First-principles data

crystal  symmetry  functional  result  observed
SrCuSi2  Cmcm  r2SCAN  density of states within about 0.4 eV of the Fermi level 0.320 states/eV per atom  -
A15 Nb3Si  Pm-3n  HSE06  computed band gap 0.00 eV  band gap 0 eV (a metal, no gap)